First-principles data

| Compound | Symmetry | System | Theory | Result | experiment |
|---|---|---|---|---|---|
| orthorhombic indium(II) sulfide | Pnnm, #58 | - | HSE06 | calculated minimum vertical gap between the valence and conduction bands 2.42 eV; calculated fundamental gap including spin–orbit effects 1.81 eV | smallest direct gap = 2.58 eV (orthorhombic, single crystal, 10 K, optical absorption), band gap = 1.9 eV (orthorhombic) |
| Ga2Cu9Pt4Ir | P4/mmm, #123 | (221) face | RPBE | E_ads(C) from RPBE 2.28 eV | - |